Calculated properties

| Compound | Symmetry | System | observed | Functional | Result |
|---|---|---|---|---|---|
| orthorhombic Ti2CaBaO6 | Amm2 | +3% biaxial strain parallel to (010) | - | GGA-PBEsol | mean electron effective mass 0.84 m_e |
| Ag2ZnSnS2Te2 | Ama2 | - | - | MACE-MPA-0 (machine-learned potential) | shear modulus (Hill average) 7.71 GPa; Young's modulus (Hill average) 21.60 GPa; highest zone-centre vibration of the computed cell 243.0 cm⁻¹; energy relative to the Fmm2 order 55.11 meV/atom; Poisson's ratio (Hill average) 0.401; longitudinal speed of sound in a polycrystal 2.976 km/s |
| tetragonal Ni9Mn2Hf | P4/mmm | ε = +1.5% along [100], all other strain components zero | - | HSE | density of states within about 0.4 eV of the Fermi level 0.238 states/eV per atom; spin polarisation near the Fermi level -20.57 %; largest spin moment on one atom 3.991 μB |
| LiCuAg2Cl4 | Fmm2 | - | - | PET-OMat-S+D3(BJ) (machine-learned potential) | volume 22.3 Å³/atom |
| CoTeBr | P21/m | on the lattice of CoTeI | - | B3LYP | theoretical band gap 1.88 eV |
| rhombohedral TlHgN3O6 | R3 | - | - | mTASK | mean electron effective mass 0.40 m_e |
| fergusonite gadolinium niobate | - | uniaxially strained by +1% along [010] | - | PET-OMat-S (machine-learned potential) | energy relative to the unstrained cell 0.676 meV/atom; uniaxial stress, positive in tension 1.561 GPa |
| rhombohedral ZnLuPO | R-3m | uniaxially strained by -2.4% along [0001] | - | HSE | lattice constant a 3.864 Å; lattice constant c 29.30 Å; density 7.558 g/cm³; mean distance to the nearest neighbour 2.267 Å; shortest distance from O to its first shell of neighbours 2.177 Å; longest distance from O to its first shell of neighbours 2.292 Å |
| orthorhombic VUC2 | Pnma | uniaxially strained by +0.75% along [001] | - | rMS-RPBEl | theoretical band gap 0.00 eV |
| CuBa2Fe2N3 | C2/c | - | - | MACE-MPA-0 (machine-learned potential) | shear modulus (Hill average) 25.21 GPa; Young's modulus (Hill average) 66.57 GPa; Poisson's ratio (Hill average) 0.320; longitudinal speed of sound in a polycrystal 3.996 km/s; transverse speed of sound in a polycrystal 2.056 km/s; elastic Debye temperature 266.0 K |
| hexagonal In2Mo2C | P63/mmc | -1% biaxial strain parallel to (0001) | - | MACE-MPA-0 (machine-learned potential) | volume 16.3 Å³/atom |
| triclinic C12H7NO3 | P-1 | under 3 GPa pressure | C12H7NO3 (P-1) at ambient pressure: volume = 10.20 Å³/atom (293 K, diffraction) | r²SCAN+D3(BJ) | volume 8.4 Å³/atom |